Simulation summary

HSE12 predicts that tetragonal Ni4AuAl3 in P4/mmm has a calculated band gap of 0.0 eV.
DFT-HSE06 predicts that monoclinic Ge7C in Pm has a calculated band gap of 0.0 eV.
r2SCAN0 gives InCuTiCl6 in P312 a calculated band gap of 2.2 eV.
DFT-HSE06 predicts that orthorhombic InGaAl2Sb4 in P222 (applied [010]–[100] shear of +3.38%) has a calculated band gap of 0.0 eV.
BLYP predicts that tetragonal VCo6Ge in P4/mmm (biaxially strained by -1.5% in the (001) plane) has a calculated band gap of 0.0 eV.
HSEsol predicts that monoclinic K3Ag2AuAs2 in C2/m (biaxially strained by +1.2% in the (001) plane) has a calculated band gap of 1.6 eV.
DFT-HSE06 gives MnP-type ZrTe (at a pressure of 2 GPa) a calculated band gap of 0.0 eV.
HSE06+D3(BJ) predicts that monoclinic C20H12F2N4O4 in C2/c (ε_biax = +1.5% in the (100) plane, all other strains zero) has a calculated band gap of 2.5 eV.
DFT-PBEsol gives Pb2Zn2SnSe5 in R3m a calculated band gap of 0.0 eV.
DFT-HSE06 gives trigonal Mg2BeCd3Te6 in P3m1 (biaxially strained by -0.5% in the (0001) plane) a calculated band gap of 2.0 eV.
AM05+SOC gives tetragonal PdCoPt2 in P4/mmm a calculated band gap of 0.0 eV.
DFT-r2SCAN gives tetragonal Zr4Mo3 in I4/mmm a calculated band gap of 0.0 eV.
DFT-r2SCAN gives ZrTi2C3 in Immm (+2.4% shear strain between [100] and [001]) a calculated band gap of 0.0 eV.
DFT-HSE06 gives hexagonal WMo2Se6 in P-6m2 a calculated band gap of 1.5 eV.
DFT-PBEsol predicts that tetragonal Mg2HfZrRh2Ga2 in P-4m2 has a calculated band gap of 0.0 eV.
r2SCAN+rVV10 gives Ti2Co2Cu2GaAl in P-4m2 a calculated band gap of 0.0 eV.
TASK gives orthorhombic SnSeTe in I212121 a calculated band gap of 1.9 eV.
DFT-HSE06 gives tetragonal Ga2Mg5Bi in I4/mmm a calculated band gap of 0.0 eV.
In the lab, HgO (Pnma) shows a band gap of 2.2 eV (at an unstated temperature). DFT-HSE06 gives HgO in P63mc a calculated band gap of 0.0 eV.
WC gives orthorhombic Co2NiPtAl4 in Pmm2 a calculated band gap of 0.0 eV.
DFT-r2SCAN gives triclinic AgAlFBr3 in P1 a calculated band gap of 3.4 eV.
HSE06+D3 predicts that rhombohedral COS in R3m (at a pressure of 6 GPa) has a calculated band gap of 5.3 eV.
HSE06+D3(BJ) gives C6H9N3S2 in P21 (-1.2% biaxial strain in the (001) plane) a calculated band gap of 2.9 eV.
HISS gives cubic TaIrCo4 in F-43m (biaxially strained by +1.5% in the (001) plane) a calculated band gap of 0.0 eV.
r2SCAN-L gives tetragonal Ta2FeCu in P4/mmm a calculated band gap of 0.0 eV.
Experiment gives Co2O3 (phase not stated) a band gap of 1.8 eV (approximate value). DFT-PBEsol gives Co2O3 in Cmcm (remark: not the ground state) a calculated band gap of 0.0 eV.
DFT-r2SCAN gives tetragonal Ba2Nb5O9 in P4/mmm a calculated band gap of 0.0 eV.
WC gives orthorhombic Ag5Pd5Sn2 in Pmmm (Pmmm-type order, 67% pairs of dissimilar atoms) a calculated band gap of 0.0 eV.
DFT-HSE06 gives orthorhombic HfSn2GeO8 in Cmmm a calculated band gap of 3.7 eV.
DFT-r2SCAN gives trigonal ordered Si0.5Sn0.5 in P-3m1 (+2% uniaxial strain parallel to [11-20]) (remark: doubtful) a calculated band gap of 0.3 eV.
Experimentally, In0.5Ga0.5N (alloy, wurtzite, P63mc) has a band gap of 1.75 eV (film, 295 K, optical absorption). LAK gives InGaN2 in R-3m a calculated band gap of 1.4 eV.
DFT-HSE06 gives tetragonal PdPtSi2 in P4mm (+1% uniaxial strain parallel to [100]) a calculated band gap of 0.0 eV.